Calculated properties

FePt4PdAs [P4/mmm] by N12 → DOS within ~0.4 eV of EF 0.623 states/eV per atom, maximum spin magnetic moment on a single atom 3.195 μ_B
Al3SbAs2 [P-3m1], P-3m1 order with 17% unlike pairs by DFT-r2SCAN → density 4.884 g/cc, avg. NN distance rNN 2.645 angstrom, unit-cell parameter a 3.786 angstrom, cell parameter along the c axis 19.31 angstrom
PtRu [R-3m] by DFT (LDA) → C13 202.5 GPa, C33 630.0 GPa, C44 173.3 GPa, polycrystalline Poisson's ratio ν (Hill average) 0.291, aggregate compressional wave velocity VP 5.643 km/s, polycrystalline transverse sound velocity 3.062 km/s
In3Ga4P4As3 [R3m] by DFT-HSE06 → calculated band-gap energy 0.94 eV
Pd2Ga3 [P63/mmc], on the lattice of Pd2Sn3 by DFT-HSE06 → calculated band-gap energy 0.00 eV
ZnO [I4/m] by DFT-r2SCAN → cell volume per atom 14.1 Å^3/atom; vs expt.: ZnO (P63mc): volume = 11.80 Å³/atom (diffraction)
Nb3WSi2C6 [P3m1] by DFT-HSE06 (remark: doubtful: it includes the strain energy of another functional's geometry) → formation enthalpy 0.17 eV/atom
Cs2CoSeSF [Cm], -1% uniaxial strain along [11-20] by DFT-HSE06 → longest Co bond length in the first coordination shell 2.460 angstrom, average Poisson strain 0.229 %